{"formula": "Ni5In", "sg": "Cmmm", "case": "AFM, alternating (100) planes", "xc": "r2SCAN-L", "net magnetization [μB per atom]": 0.00}
{"formula": "AlPt2Cu5", "sg": "C2/m", "xc": "PBEsol", "mean bond length between the Pt site and its 12 nearest neighbours [Å]": 2.617}
{"formula": "L12 UPb3", "xc": "r2SCAN", "remark": "not the ground state; doubtful: the cell isn't fully relaxed", "volume per atom [Å^3/atom]": 26.9, "observed": "volume = 27.49 Å³/atom (diffraction)"}
{"formula": "WMn2Ni", "sg": "P4/mmm", "xc": "MACE-MPA-0 (machine-learned potential)", "remark": "without LO-TO splitting", "highest optical phonon frequency at Γ [cm^-1]": 242}
{"formula": "Cs2SrClI3", "sg": "Immm", "xc": "r2SCAN", "calculated smallest valence-to-conduction band gap at the same k-point [eV]": 4.561}
{"formula": "ScInAl2N4", "sg": "Cmmm", "case": "P = 1.5 GPa", "xc": "HSE06", "a-axis length [Å]": 6.127, "b lattice parameter [Å]": 8.672, "unit-cell parameter c [Å]": 3.085, "crystal density [g/cm³]": 5.466, "average nearest-neighbor distance ⟨dNN⟩ [Å]": 2.157, "min. Al–1NN distance [Å]": 2.168}
{"formula": "CrN (chromium mononitride)", "sg": "P63/mmc", "xc": "MACE-MPA-0 (machine-learned potential)", "volume per atom [Å^3/atom]": 8.1, "observed": "CrN (Fm-3m): volume = 8.92 Å³/atom (diffraction)"}
{"formula": "β-magnesium pyrovanadate", "case": "-1.5% biaxial strain parallel to (001)", "xc": "M06-SX", "calculated bandgap energy [eV]": 5.33}
{"formula": "Cu2V2Se3S3", "sg": "Pm", "case": "+1.5% uniaxial strain along [001]", "xc": "r2SCAN+D3(BJ)", "a-axis length [Å]": 6.523, "b lattice parameter [Å]": 3.276, "unit-cell parameter c [Å]": 9.011, "crystal density [g/cm³]": 5.231, "average nearest-neighbor distance ⟨dNN⟩ [Å]": 2.360, "longest S bond length in the first coordination shell [Å]": 2.411}
{"formula": "SrPtCuGa2", "sg": "P4/nmm", "case": "+0.5% biaxial strain in the (001) plane", "xc": "HSE06", "remark": "doubtful", "electronic density of states near the Fermi level (within about 0.2 eV) [states/eV per atom]": 0.390}
{"formula": "LaSc4Ga5", "sg": "P4/mmm", "xc": "WC+SOC", "electronic density of states near the Fermi level (within about 0.2 eV) [states/eV per atom]": 0.491}
{"formula": "CaCuOS", "sg": "P4/nmm", "xc": "r2SCAN", "remark": "doubtful", "electronic density of states near the Fermi level (within about 0.2 eV) [states/eV per atom]": 0.934}
{"formula": "Zr2Ta2Ge3", "sg": "C2/m", "xc": "PET-OMAD-S (machine-learned potential)", "volume per atom [Å^3/atom]": 17.9}
{"formula": "VPt2S2Se4", "sg": "P3m1", "case": "FM ordering", "xc": "rev-vdW-DF2", "volume per atom [Å^3/atom]": 19.9}
{"formula": "HfGa2-type TiAl2", "xc": "PBEsol", "volume per atom [Å^3/atom]": 15.6, "observed": "TiAl2 (Cmmm): volume = 16.09 Å³/atom (diffraction)"}
{"formula": "K2Cu2STe", "sg": "Amm2", "xc": "LDA", "heat of formation [eV/atom]": -0.62}